Computed values

## θ-alumina (#12), +3% uniaxial strain parallel to [010]
DFT (PBE) results
d_max from Al to its first coordination shell: 2.062 Å
average lateral strain: -0.669 %

## Al₈Mn₄Lu (#139), under 8 GPa pressure
r2SCAN meta-GGA results
volume: 13.5 Å3/atom

## WMoS4, sheet, -0.75% uniaxial strain along a shortest lattice vector
DFT (PBE) results
CBM depth below vacuum: 4.05 eV

## calcium titanate (CaTiO₃) (#99)
DFT (PBE) results
remark: without LO-TO splitting
top zone-centre optical mode: 714 1/cm

## Mn2Sb2Te5 (P-3m1), spins ferromagnetic
rev-vdW-DF2 results
magnetic moment per atom: 1.08 μ_B/atom

## TiTa₂HfO₈ (#35)
DFT (PBEsol) results
volume: 11.7 Å3/atom

## NbTaK₂O₆ (#6)
DFT (PBEsol) results
calculated electronic band gap: 1.88 eV
experiment: KTa0.5Nb0.5O3 (alloy): band gap 3.6 eV

## YLiOSe (P3m1)
MACE-MPA-0 (machine-learned potential) results
second-order elastic constant C11: 100.7 GPa
second-order elastic constant C12: 68.72 GPa
second-order elastic constant C13: 34.37 GPa
second-order elastic constant C33: 204.3 GPa
second-order elastic constant C44: -8.99 GPa

## marcasite ruthenium diphosphide, under 4 GPa pressure
SevenNet-l3i5 (machine-learned potential) results
volume: 14.5 Å3/atom
experiment: RuP2 (Pnnm) at ambient pressure: volume 14.42 Å³/atom (diffraction)

## MnTaB₄ (#186), magnetic moments reversed on every other (0001) plane
DFT (PBE) results
remark: doubtful: it includes the strain energy of another functional's geometry
total energy relative to the ferromagnetically initialized calculation: 14.06 meV per Mn atom

## PbAs₂S₄ (#62), under 8 GPa pressure
DFT (PBE) results
volume: 19.6 Å3/atom
experiment: PbAs2S4 (Pnma) at ambient pressure: volume 23.16 Å³/atom (diffraction)

## ordered Ge₁.₅Si₁.₅N₄ (#174), ε_biax = -0.75% in the (0001) plane
DFT (PBE) results
energy difference ΔE with respect to the unstrained lattice: 1.959 meV/atom
mean in-plane stress (negative in compression): -3.451 GPa